Calculations on Mg3Ag [P63/mmc] with r2SCAN yield a ΔEf of -0.10 eV per atom.
With HSE06, we obtain for Bi1 Na1 S2 [I4_1/amd, tetragonal] a calculated lowest direct bandgap of 1.30 eV. Experiment gives Bi1 Na1 S2 (alloy, Fm-3m) a band gap of 1.4 eV (nanostructure, optical absorption).
With r2SCAN, we obtain for Ag3 Ca2 Pb1 [P6/mmm, hexagonal] an incompressibility of 47 GPa.
With rev-vdW-DF2, we obtain for As1 Bi1 Se3 [R3m, rhombohedral] a ΔEf of -0.22 eV per atom.
With r²SCAN+U, we obtain for Ba1 O3 V1 [I4/mcm, tetragonal] a ΔEf of -2.88 eV per atom.
With r2SCAN, we obtain for F1 Hf1 N2 Tb1 [P3m1, trigonal] a calculated density of 9.85 g/cm^3 and an energy relative to competing phases of 196 meV/atom.
With PBE, we obtain for Ba2 Cu1 O6 Ta1 [Fm-3m, cubic] a ΔEf of -2.32 eV per atom.
Calculations on F2 Hf1 O6 Ta2 [Cmm2, orthorhombic] with r2SCAN yield a ΔEf of -3.38 eV per atom.
Calculations on Al1 Ir1 S3 [R3c, rhombohedral] with r2SCAN yield a calculated density of 6.24 g/cm^3, an energy relative to competing phases of 32 meV/atom and an E_coh of 4.76 eV per atom.
With r2SCAN, we obtain for PbSn(BO3)2 [R-3] a magnetic moment of 0.00 μ_B/atom.
Calculations on Ga1 Sb1 Te1 Zn1 [Pmm2, orthorhombic] with r²SCAN+rVV10 yield a magnetic moment of 0.00 μ_B/atom.
Calculations on L12 Fe3Ga [Pm-3m, cubic] (transition: Curie) with PBE force theorem, Monte Carlo yield a magnetic ordering temperature TC (force theorem) of 1350 K. In experiments on Fe3Ga (Fm-3m), the Curie temperature is 720 K.
With r2SCAN, we obtain for P4 V1 [C2/c, monoclinic] a ΔEf of -0.45 eV per atom.
Calculations on perovskite CaRuO3 with r2SCAN yield a ΔEf of -2.08 eV per atom.
With r²SCAN+U, we obtain for Mn2CrOsO6 [R3] a calculated density of 6.82 g/cm^3 and an energy relative to competing phases of 17 meV/atom.
Calculations on ordered WTe1.5Se0.5 [P-1, triclinic] with r²SCAN+rVV10 yield a V/N of 25.4 Å³ per atom.